Calculated properties

Ga<sub>2</sub>AlSb<sub>3</sub>(100) surface (space group I-4m2), 6.6 Å thick by HSE06@PBE → ionization potential 5.02 eV
CrPS<sub>4</sub> (space group C2/m), free-standing 2D crystal, 2-layer stack by rev-vdW-DF2 → ionization potential 5.84 eV
ordered Mg<sub>0.5</sub>Zn<sub>0.5</sub>O(010) surface (space group Cm), 4.9 Å thick by HSE06@PBE → ionization potential 7.01 eV
InGaAlAs3 (space group P3m1), (11-20) surface, 8.2 Å film by MS2 → ionization potential 5.30 eV
PbSnSSe(11-20) surface (space group R3m), 4.2 Å thick by r2SCAN → ionization potential 4.88 eV
AgCl, film, in (001) orientation,, t ≈ 11 Å, outermost Ag atoms replaced with Na by PBEsol → ionization potential 4.61 eV
WMoTe4 (space group Pmma), sheet, 3 layers by HSE06@PBE → ionization potential 4.78 eV
WSeTe, free-standing 2D crystal by PW91 (remark: doubtful) → ionization potential 5.35 eV
cubic diamond (C), (111)-oriented surface, film thickness: 10.3 Å, termination: H by HSE06@PBE → ionization potential 4.14 eV
SiO<sub>2</sub>(010) surface (space group Cc), 13.2 Å thick by HSE06@PBE → ionization potential 7.90 eV [measured: SiO2 (amorphous): ionisation energy 9.4 eV]
NbVN<sub>2</sub>(11-20) surface (space group P3m1), 6.1 Å thick by PBEsol → ionization potential 4.24 eV
wurtzite GaP (space group P63mc), (10-10) surface, 6.6 Å film by HSE06@PBE → ionization potential 5.76 eV [measured: GaP (F-43m): ionisation energy 6.01 eV]
Pb<sub>6</sub>S<sub>3</sub>SeTe<sub>2</sub>(110) surface (space group P2/m), 3.8 Å thick by PBE0@PBE → ionization potential 5.07 eV
Si-XII(10-10) surface, film thickness: 8.9 Å, termination: H by PBE → ionization potential 4.69 eV
P, substitutional Sb atom (Sb<sub>P</sub>) in a sheet, with 12.5% antimony and +0.8% equibiaxial strain in the sheet plane by PBE (remark: doubtful) → ionization potential 4.69 eV
ordered GeS<sub>0.5</sub>Se<sub>0.5</sub> (space group Pmc2<sub>1</sub>), free-standing 2D crystal, 3-layer stack by rVV10 (remark: doubtful) → ionization potential 4.69 eV [measured: GeS0.5Se0.5 (alloy, Pnma): ionisation energy 5.6 eV (XPS)]
CaMgH<sub>4</sub>(001) surface (space group P2<sub>1</sub>/m), 12.0 Å thick by PBEsol → ionization potential 4.72 eV
PaSb<sub>2</sub>(100) surface (space group P4/nmm), 8.6 Å thick by r2SCAN → ionization potential 4.54 eV
WAsBr, P incorporated on the As sublattice (P<sub>As</sub>) in a sheet, biaxial ε<sub>∥</sub> = +2%, doping level 1 in 12 by LAK (remark: doubtful) → ionization potential 6.06 eV
Al<sub>6</sub>C<sub>3</sub>SeS<sub>2</sub>(10-10) surface (space group P31m), 5.2 Å thick by PBEsol → ionization potential 4.56 eV
MnHgSeTe(11-20) surface (space group P3m1), 6.6 Å thick by HSE06 (remark: not the ground state; doubtful: this k-mesh is coarse for a metal) → ionization potential 5.56 eV
Pb<sub>4</sub>CdSTe<sub>4</sub>(11-20) surface (space group R3m), 6.6 Å thick by HSE06 → ionization potential 4.87 eV
Al2NP (space group R3m), (11-20) surface, 5.2 Å film by PBE+D3 → ionization potential 5.19 eV
rutile ZnF<sub>2</sub>(110) surface, 13.6 Å thick by r2SCAN → ionization potential 8.51 eV